Simulation summary

We ran HSEsol on SrLaTi2O5N (Pc) and found that its computed minimum direct band gap is 2.78 eV, its mass density is 5.90 g cm⁻³ and its decomposition energy ΔEd (compound minus competing phases) is 12 meV per atom.
When LiMoN2 (P63/mmc) is calculated with r2SCAN, the atomic volume is 9.5 Å³/atom.
We ran r2SCAN+rVV10 on CaBi2Ta2O9 (C2/m) and found that its total magnetic moment per atom is 0.00 μ_B/atom.
When Mg2Ti3O8 (C2/m) is calculated with r2SCANh, the computed VBM–CBM gap is 3.90 eV.
When Mo3NiB3 (Cmcm) (spin-orbit: if heavy) is calculated with phonons alone in r2SCAN, at 300 K, the phonon-limited electrical resistivity at 300 K (r2SCAN, including any spin-orbit correction) is 23.65 μΩ-cm and the electron λ_mfp (300 K, r2SCAN, any SOC correction applied) is 6.7 nm.
When Be2B2O5 (P21) (temperature: 300) is calculated with r2SCAN, the lattice thermal conductivity along the most conductive direction at 300 K (BTE, r2SCAN) is 101.38 W/(m·K), the average LTC at 300 K excluding isotope scattering, from r2SCAN Boltzmann transport calculations is 78.42 W/(m·K), the τ_4ph⁻¹/τ_tot⁻¹ for heat-carrying modes (r2SCAN-BTE, T = 300 K) is 2.0 %, the mean free path above which phonons carry half of the heat at 300 K (Boltzmann transport, r²SCAN) is 151.0 nm, the lattice thermal conductivity along the a axis at 300 K from the Boltzmann transport equation with r2SCAN is 66.78 W/(m·K) and the κ_lat,b (300 K, BTE, r2SCAN) is 101.38 W/(m·K).
We ran r2SCAN on IrB (P63mc) and found that its atomic volume is 13.1 Å³/atom.
When ordered Mg0.5Cd0.5Zr4N6 (P2/m) is calculated with r2SCAN, the ΔEf is -1.59 eV atom⁻¹.
In experiments on SnTaS2 (P63/mmc), the density is 7.31 g/cm³ (density from cell, neutron powder diffraction). We ran r2SCAN+rVV10 on SnTaS2 (P63/mmc) and found that its mass density is 7.29 g cm⁻³, its decomposition energy ΔEd (compound minus competing phases) is -19 meV per atom, its cohesion energy is 5.46 eV atom⁻¹ and its DOS at EF is 0.24 per eV per atom.
We ran a calculation of effective masses (r2SCAN on HSE06's structure, without spin-orbit coupling) on SiC (Pnma) and found that its energy separation between the VBM and the opposite-spin valence band edge is 0.00 eV.
We ran r2SCAN on NaN3 (Pnnm) and found that its r²SCAN fraction of the positive part of CTE(300 K) compensated by modes with γi < 0 is 0.00 % and its tensile modulus × squared mean CLTE (300 K, r2SCAN) is 45.6 J/(m³ K²).
When AuGeTe3 (R3m) is calculated with r2SCAN+D4, the ΔEf is -0.01 eV atom⁻¹.
As measured, GaSe (P63/mmc) has a volume of 24.24 Å³/atom (diffraction). When gamma-GaSe (R3m) is calculated with r2SCAN+rVV10, the atomic volume is 24.5 Å³/atom.
We ran r2SCAN's bands fitted to HSE06's (with spin-orbit coupling) on HgZnSnTe4 (I-4) (temperature: 600, bands: hse06, carriers: electrons, doping: 19) and found that its band gap used in the calculation (HSE06 with spin-orbit coupling) is 0.92 eV.
We ran r2SCAN on Er2O2(SO4) (C2/c) and found that its mean linear thermal expansion coefficient at 300 K within the full quasi-harmonic approximation (r2SCAN) is 11.1 10⁻⁶/K, its r²SCAN fraction of the positive part of CTE(300 K) compensated by modes with γi < 0 is 0.00 % and its absolute deviation of the average CLTE at 300 K from 17 × 10⁻⁶/K, calculated with r²SCAN is 6.6 10⁻⁶/K.
We ran r2SCAN on Ba3SrZr4O12 (Cmcm) and found that its electronic contribution to the dielectric constant is 4.43, its frequency of the lowest Γ-point optical mode is -37 cm⁻¹ and its maximum phonon frequency ω_max at Γ (with NAC) is 798 cm⁻¹.
We ran an optimally tuned hybrid (PBE-based) on Hg3V2O6 (P21/c) and found that its tuned SR EXX fraction is 37.0 % and its Wannier spread Ω of the orbital used for tuning is 4.07 Å².
We ran r2SCAN+rVV10 on CaHgSi (F-43m) and found that its atomic volume is 23.9 Å³/atom.
We ran r2SCAN+rVV10 on BaMo2O6 (Fm-3m) and found that its total magnetic moment per atom is 0.00 μ_B/atom.
When Rb2Pt (Fm-3m) is calculated with r2SCAN, the bulk modulus is 15 GPa.
When LaScSiO (P4/nmm) is calculated with r2SCAN, the bulk modulus is 64 GPa.
We ran r2SCAN with independent particles and HSE06's gap, where absorption reaches 1 per μm on GeSe (C2/m) (remark: by direct transitions alone, 0.75 eV above the indirect gap) and found that its absorption onset (α = 1 μm⁻¹) is 1.63 eV.
When WOCl4 (I4) is calculated with the Bethe-Salpeter equation for an X-ray absorption spectrum (on r2SCAN's bands), the BSE absorption cross-section at the first O K-edge peak is 4.22 Mb.
We ran r2SCAN with independent particles and HSE06's gap on LuBO3 (P-62c) (gap: HSE06, wavelength: 589, thickness: 500) and found that its polarization anisotropy of the absorption onset is 0.60 eV, its absorption coefficient at 589 nm is 0.00 per μm, its photovoltaic efficiency limit for an absorber thickness of 500 nm is 0.0 %, its independent-particle electronic dielectric constant is 3.01 and its Abbe value is 60.9.
When hexagonal perovskite RbMgH3 (P63/mmc) is calculated with r2SCAN, the total magnetic moment per atom is 0.00 μ_B/atom.
We ran r2SCAN, for the best-conducting or the mean polarisation on CaNd3Te4 (R-3m) and found that its lowest plasmon energy (best-conducting or mean polarization) is 1.94 eV.
When PbSn2O6 (P321) is calculated with r2SCAN, the bulk modulus is 169 GPa.
We ran r2SCAN on Ba3SiTe4Br2 (Cmc21) and found that its total magnetic moment per atom is 0.00 μ_B/atom.
We ran r2SCAN+rVV10 on TiCuSn (P63mc) (remark: the magnetic order is undecided) and found that its total magnetic moment per atom is 0.00 μ_B/atom.
We ran r2SCAN on the (100) surface of ordered Cd0.5Zn0.5P2 (Pna21) and found that its ionization potential is 4.76 eV.
When HfTa2As2Se (P-6m2) is calculated with r2SCAN, the shear elastic modulus is 91 GPa and the Young's modulus of elasticity is 230 GPa.
We ran PBEsol on NaLi2NiBe2Ga4As4 (R-3m) and found that its atomic volume is 17.0 Å³/atom.